Computed values

GGA-PBE run on Mg4PdZn in C2/m finished: DOS within ~0.2 eV of EF = 0.281 states/eV per atom
GGA-PBEsol run on tetragonal TiS₂ (110) in I4̄2d, tetragonal, film thickness 7.6 Å finished: surface formation energy = -0.17 J/m²
GGA-PBEsol run on tetragonal KCu₄S₃ in P4/mmm, tetragonal finished: DOS within ~0.4 eV of EF = 0.501 states/eV per atom
GGA-PBE run on Ti₂AlN MAX phase finished: DOS within ~0.4 eV of EF = 0.447 states/eV per atom
optB88-vdW run on InSb (110), film thickness 9.2 Å (remark: doubtful: it includes the strain energy of another functional's geometry) finished: surface formation energy = 0.48 J/m²
LDA run on hexagonal Ga₂SeS in P6₃mc, hexagonal, V_Se⁰ center, -1.5% biaxial (0001) strain, 32-atom supercell, elemental reference states (remark: doubtful: it includes the strain energy of another functional's geometry) finished: formation energy = 2.60 eV
LAK run on monoclinic V₂MoO₈ in P2, monoclinic finished: atomic volume = 13.3 A^3/atom; vs expt.: V2MoO8 (Cmm2): volume = 13.18 Å³/atom (diffraction)
GGA-PBE run on monoclinic In₂AlPAs₂ in Cm, monoclinic, V_As⁰ center (next to 1 Al and 3 In), cell size N_atoms = 36 finished: mean outward relaxation of the nearest neighbours around the defect = -0.186 Å, displacement d_max of the most displaced host atom = 0.492 Å
PBE+D3(BJ) run on 1T-Nb2CS2 in P-3m1, sheet, 3 layers finished: mean NN distance = 2.326 Å, thickness between the outermost atoms = 22.63 Å, mean spacing of neighbouring layers = 8.484 Å
GGA-PBEsol run on rhombohedral MgZr in R3̄m, rhombohedral finished: computed bandgap = 0.00 eV
HSE06@PBE run on orthorhombic GaAlN₂ in Pmn2₁, orthorhombic finished: computed bandgap = 4.03 eV
LDA run on hexagonal BaCu (101̄0) in P6₃/mmc, hexagonal, film thickness 11.7 Å finished: DOS within ~0.2 eV of EF = 0.650 states/eV per atom